Mn₃ReO₆ [P2₁/c, monoclinic] by TASK (remark: not the ground state; doubtful: the cells may be in different spin or electronic states, so their differences needn't come from the stated change) -> net magnetization 1.40 μB/atom
cesium nonachlorodibismuthate (Cs₃Bi₂Cl₉) [P321, trigonal], (0001)-oriented surface, 9.4 Å film by hybrid DFT (HSE06) -> theoretical min. direct gap 4.127 eV; vs measured: bulk Cs3Bi2Cl9 (Pnma): smallest direct gap 4.42 eV (295 K, continuum onset)